DFT results

Formula	Symmetry	Case	Method	Remark	Result	measured
InC	P63/mmc	-	vdW-DF2	doubtful: it relaxed to a cell whose proportions differ from the given one's by over 8%	formation energy 1.29 eV/atom	-
In2AsP	P-4m2	+2% uniaxial strain along [001]	DFT (PBE)	-	volume 28.2 Å³/atom	-
MnAu2	I4/mmm	-3% biaxial strain in the (001) plane	revPBE	-	density of states within about 0.2 eV of the Fermi level 0.297 states/eV per atom; mean Fermi velocity 8.612 10⁵ m/s; spin polarisation near the Fermi level 0.55 %; largest spin moment on one atom 3.878 μB	unstrained MnAu2 (I4/mmm): ordered moment 3.6 μB (powder, for Mn, 0 K, neutron diffraction)
GaVC2	P3m1	+1.5% [0001] uniaxial strain	DFT (PBEsol)	-	volume 11.6 Å³/atom	-